r2SCAN+rVV10 gives SnGeF4 (space group P21) a shear modulus G of 14 GPa and a Young's modulus of 34 GPa.
DFT (r2SCAN) gives the Mn-Al compound Mn5Al8 (space group I-43m) a shear modulus G of 72 GPa and a Young's modulus of 175 GPa.
DFT (r2SCAN) gives the (110) facet of Gd2ThSiO4N2 (space group Cmc2_1) an ionisation energy of 3.60 eV.
DFT (r2SCAN) gives the Rh-Au-Zn compound RhAuZn (space group P4/nmm) (remark: the magnetic order is undecided) a total magnetic moment per atom of 0.18 μ_B/atom.
DFT (r2SCAN) predicts that HfAs2O7 (hafnium pyroarsenate) (space group P2_1) has an enthalpy of formation of -2.07 eV/atom.
DFT (r2SCAN) predicts that NbMoO4 (space group Pbcn) has an enthalpy of formation of -2.47 eV/atom.
DFT (r2SCAN) predicts that the Li-Rh-Al compound LiRhAl2 (space group Fm-3m) has an enthalpy of formation of -0.74 eV/atom.
hybrid DFT (HSE06) gives GaAsO4 (space group C2/m) a calculated VBM–CBM gap of 3.72 eV.
DFT (r2SCAN) gives the (110) facet of zirconium phosphide (Zr3P) (space group P4_2/n) an E_surf of 1.82 J m-2.
r2SCAN+rVV10 gives potassium tantalum tungsten sulfide (KTaW6S14) (space group P-6) a shear modulus G of 24 GPa and a Young's modulus of 59 GPa.
r2SCAN0 gives RbCa23BiZr3O32 (space group Cm) a V/N of 14.6 Å^3/atom.
DFT (r2SCAN) gives the (010) facet of wurtzite-derived Zn2PN3 an E_surf of 1.59 J m-2.
r2SCAN+rVV10 predicts that Ti6Sn4W3MoO32 (space group P1) has a density ρ of 6.16 g/cc and a signed distance to the hull of all other phases (positive above) of 25 meV per atom.
DFT (r2SCAN) predicts that the V-Mn-Al compound V8MnAl (space group P4/m) has a density ρ of 6.03 g/cc, a signed distance to the hull of all other phases (positive above) of 67 meV per atom, a cohesive energy of the solid of 4.51 eV/atom and a density of states at the Fermi energy of 1.10 per eV per atom.
DFT (PBEsol) gives the Mg-Mn-Be-Al compound Mg3MnBe2Al3 (space group P-62m) an enthalpy of formation of 0.18 eV/atom.
r2SCAN+rVV10 predicts that the W-Be compound W2Be17 (space group R-3m) has a V/N of 8.4 Å^3/atom.
DFT (r2SCAN) gives Li3CdSbO5 (space group P-1) a bulk modulus B of 92 GPa.
DFT (r2SCAN) predicts that Nb8W5Ir3 (space group Pmmm) has a total magnetic moment per atom of 0.00 μ_B/atom.
DFT (r2SCAN) gives scandium magnesium hafnium arsenide (Sc2MgHfAs4) (space group I4/mmm) a V/N of 20.5 Å^3/atom.
hybrid DFT (HSE06) gives LaIn5(BO3)6 (space group P-3) a bandgap calculated with spin–orbit coupling (SOC) of 4.72 eV.
r2SCAN+U, scaled to measurement predicts that calcium hafnium oxide (Ca2HfO4) (space group Pbca) has a r2SCAN+U-derived photon energy of Mn(II) emission of 2.05 eV.
DFT (r2SCAN) gives SiC (silicon carbide) (space group Pnma) an enthalpy of formation of -0.27 eV/atom. Experiment gives SiC (F-43m) a formation enthalpy of -73.1 kJ/mol (give or take 0.033, at 298 K).
vdW-DF3-opt2 predicts that tungsten molybdenum sulfide (WMoS4) (space group Pm) has a density ρ of 6.35 g/cc and a signed distance to the hull of all other phases (positive above) of -2 meV per atom.
r2SCAN+U gives NaNi2Al2Ge2SbO12 (space group P-1) a stabilisation energy of spiral magnetic order with respect to the lowest-energy collinear order of 0.0 meV per magnetic atom, a spin-spiral rotation angle per unit length of 0 ° per nm and an angle away from parallel or antiparallel alignment for the spiral's nearest rotating spins of 0.00 degrees.